DFT results

Calculations on SiO2 (Imma) with rSCAN yield a computed bandgap energy of 6.10 eV. Experimentally, SiO2 (phase not stated) has a band gap of 9.0 eV (indirect).

With PBE, we obtain for InGaSc2N4 (R3m) a computed bandgap energy of 1.22 eV.

With mBJ, we obtain for MgHgAl4O8 (F-43m) a computed bandgap energy of 3.77 eV.

With r2SCAN, we obtain for Na3PaF8 (I4/mmm) (+1.2% [001] uniaxial strain) a computed bandgap energy of 4.91 eV.

With HSE06, we obtain for In2CS (P3m1) ((0001) in-plane biaxial strain of +1%) a computed bandgap energy of 0.46 eV.

With PBE, we obtain for TiSi2O6 (C2) a computed bandgap energy of 4.12 eV.

With HSEsol, we obtain for a free-standing 2D crystal of ZrTiSe4 (+1% in-plane biaxial strain) a computed bandgap energy of 0.34 eV.

Calculations on ZrAg5Sn2 (Pmm2) ((100) in-plane biaxial strain of +2%) with LAK yield a computed bandgap energy of 0.00 eV.

With GW (G0W0@PBE), we obtain for BC2N (Pmm2) (-2.25% (100) biaxial strain, out-of-plane dimension fixed) a computed bandgap energy of 3.11 eV. When unstrained BC2N (phase not stated) is measured, the band gap is 2.0 eV.

With r2SCAN, we obtain for K2TaNbO6 (R3m) (-1.5% biaxial strain in the (0001) plane) a computed bandgap energy of 2.49 eV. In experiments on unstrained KTa0.5Nb0.5O3 (alloy), the band gap is 3.6 eV.

With HSE06, we obtain for ilmenite CdTiO3 (R-3) ((0001) in-plane biaxial strain of +1%) a computed bandgap energy of 4.68 eV. Experimentally, CdTiO3 (R-3) has a band gap of 3.98 eV (film, 125.07 nm, UV-Vis transmission).

With HSE03, we obtain for TiSn3S7Se (P3m1) a computed bandgap energy of 0.69 eV.

Calculations on Si2N2O (Cmc21) with HSE06@PBE yield a computed bandgap energy of 6.51 eV.

With HSE06+D4, we obtain for InCu7O4 (C2/m) a computed bandgap energy of 1.33 eV.

Calculations on YScInN3 (P3m1) (+2.4% shear, axes [11-20] and [0001]) with LDA yield a computed bandgap energy of 1.04 eV.

Calculations on rock-salt PbTe with PBE0 yield a computed bandgap energy of 1.72 eV. Experiment gives it a band gap of 0.31 eV (rock salt, 300 K).

Calculations on MgZn5Te6 (R3) with PBEsol yield a computed bandgap energy of 1.31 eV.

With PBE, we obtain for Hf3CN2 (Immm) a computed bandgap energy of 0.00 eV.

With PW91+SOC, we obtain for Sn2Si3Ge5 (C2) a computed bandgap energy of 0.38 eV.

Calculations on GeZrO4 (P-4m2) (at 4 GPa) with HSE06@PBE yield a computed bandgap energy of 2.61 eV.

Calculations on TiCrAlC (P-3m1) (+2% (0001) biaxial strain, out-of-plane dimension fixed) with r2SCAN yield a computed bandgap energy of 0.00 eV.

With HSE06, we obtain for brookite TiO2 (Pbca) (+2.4% biaxial strain in the (001) plane) a computed bandgap energy of 3.72 eV. Experimentally, unstrained TiO2 (brookite, Pbca) has a band gap of 3.0 eV.

With PBE, we obtain for CdBeSSe (P3m1) a computed bandgap energy of 1.14 eV.

With PBEsol, we obtain for BaPbSn2O6 (P4/mmm) (+3.6% shear strain between [100] and [001]) a computed bandgap energy of 1.03 eV.

With PBEsol, we obtain for Zr4InAlN2 (P-6m2) ((0001) in-plane biaxial strain of -2%) a computed bandgap energy of 0.00 eV.

Calculations on Pt4GeSi3 (Pm) (-1% [010] uniaxial strain) with PBEsol yield a computed bandgap energy of 0.00 eV.

Calculations on MgPbSn2O6 (R3) with LDA yield a computed bandgap energy of 1.69 eV.

Calculations on BeO (F-43m) with GW (G0W0@PBE) yield a computed bandgap energy of 9.36 eV. When BeO (P63mc) is measured, the band gap is 10.6 eV.

Calculations on K4Cl3Br (R-3m) ((0001) in-plane biaxial strain of +3%) with PBEsol yield a computed bandgap energy of 4.56 eV.

With r2SCAN, we obtain for PdSi (Fm-3m) (under 1.5 GPa) a computed bandgap energy of 0.00 eV. In the lab, PdSi (B31, Pnma) at ambient pressure shows a band gap of 0 eV (a metal, no gap).

With HSE06@PBE, we obtain for a free-standing 2D crystal of GeSSe (in the SnSSe lattice) a computed bandgap energy of 1.07 eV.

Calculations on InGaO3 (R32) (+4.5% shear strain between [0001] and [1-100]) with PBEsol yield a computed bandgap energy of 1.34 eV. Measurements on unstrained InGaO3 (β-Ga2O3 type, C2/m) find a band gap of 3.3 eV (approximate).